Experiment gives GeO2 (P3221) a volume of 13.53 Å³/atom (diffraction). DFT (r2SCAN) gives α-quartz germanium dioxide a volume of 13.6 Å³ per atom.
DFT (PBEsol) predicts that Fe7Co4Ni3 (P4/mmm, No. 123) (-0.75% axial strain in the [001] direction) has a net moment of 1.98 μB per atom.
PET-OMat-S (machine-learned potential) gives HfCo6Ge6 (P6/mmm, No. 191) (+2% axial strain in the [11-20] direction) a volume of 13.3 Å³ per atom.
DFT (r2SCAN) predicts that InGaSeTe (Ima2, No. 46) (ε_biax = -2.4% in the (001) plane) has a volume of 28.6 Å³ per atom.
DFT (PBE) predicts that Fe2OF3 (Cmcm, No. 63) (ε_biax = -0.5% in the (001) plane) (remark: not the ground state) has a lattice constant a of 7.038 Å, a lattice constant b of 6.606 Å, a lattice constant c of 6.205 Å, a density of 4.252 g/cm³, a mean distance to the nearest neighbour of 1.999 Å and a shortest distance from Fe to its first shell of neighbours of 1.894 Å.
PET-MAD-S 1.6 (machine-learned potential) gives GeSnO4 (Cmmm) a shear modulus (Hill average) of 118.9 GPa, a Young's modulus (Hill average) of 302.7 GPa, a Poisson's ratio (Hill average) of 0.272, a longitudinal speed of sound in a polycrystal of 7.580 km/s, a transverse speed of sound in a polycrystal of 4.240 km/s and an elastic Debye temperature of 638.1 K.
DFT (PBE) predicts that an atomically thin sheet of WTiSe3Te (+0.75% in-plane biaxial strain) (remark: doubtful) has a work function of 5.47 eV.
revTPSS predicts that Sn2GeSiO8 (Pm, No. 6) (+1.5% biaxial strain in (001), no Poisson relaxation) has a hole mass (harmonic mean over directions) of 1.528 m_e.
PET-OMat-S (machine-learned potential) gives TiTa3Nb2C3 (Cm) (-1% biaxial strain in the (001) plane) an energy relative to the unstrained cell of 4.194 meV/atom and a mean in-plane stress, positive in tension of -4.890 GPa.
HSEsol gives Sr2SnTiO6 (I4/m, No. 87) a calculated band gap of 4.68 eV.
MS2 gives FeNiB2 (Imma, No. 74) (remark: doubtful: it includes the strain energy of another functional's geometry) an energy relative to the I-4m2 order of 19.88 meV/atom.
DFT (PBEsol) predicts that Mg2CdZnTe4 (Pm, No. 6) has a lattice constant a of 7.791 Å, a lattice constant b of 4.494 Å, a lattice constant c of 7.794 Å, a density of 4.753 g/cm³, a mean distance to the nearest neighbour of 2.712 Å and a β of the conventional cell of 109.4 °.